DFT results

formula  space group  case  observed  theory  remark  result
Ga4TeSeS2  -  two-dimensional (2D) nanosheet  -  DFT (LDA)  -  theoretical bandgap 1.23 eV
rhombohedral Mo3Cr3Si2  R32  ε_[0001] = +1.5%, uniaxial  -  revPBE  -  DOS near EF (about ±0.2 eV) 0.640 states/eV per atom
Sr2HfTaO6  P4/mmm  -  -  DFT-PBEsol  -  single-crystal elastic constant C33 385.1 GPa; single-crystal elastic constant C44 58.98 GPa
rutile SnO2  P42/mnm  +3% biaxial strain in the (001) plane  unstrained SnO2 (P42/mnm): volume 11.92 Å³/atom (diffraction)  rigid-ion Morse (force field)  -  volume 12.5 Å3/atom
rhombohedral Ba4PdO6  R-3c  biaxially strained by +1.6% in the (10-10) plane  -  DFT-r2SCAN  -  hole effective mass (harmonic mean over directions) 1.408 m_0; mean biaxial stress (tension positive) 2.393 GPa
BaSrZr2O6  P4/mmm  +1% biaxial strain in the (001) plane  -  PET-OMAD-S (machine-learned potential)  -  volume 14.6 Å3/atom
monoclinic Mg5ZnO6  C2/m  biaxially strained by +2% in the (001) plane  -  AM05  doubtful  hole effective mass (harmonic mean over directions) 2.157 m_0
trigonal MgZn3S2Se2  P3m1  under uniaxial strain of -2.25% in the [0001] direction, other dimensions fixed  -  MACE-MPA-0 (machine-learned potential)  without LO-TO splitting  highest optical phonon frequency at Γ 359 cm-1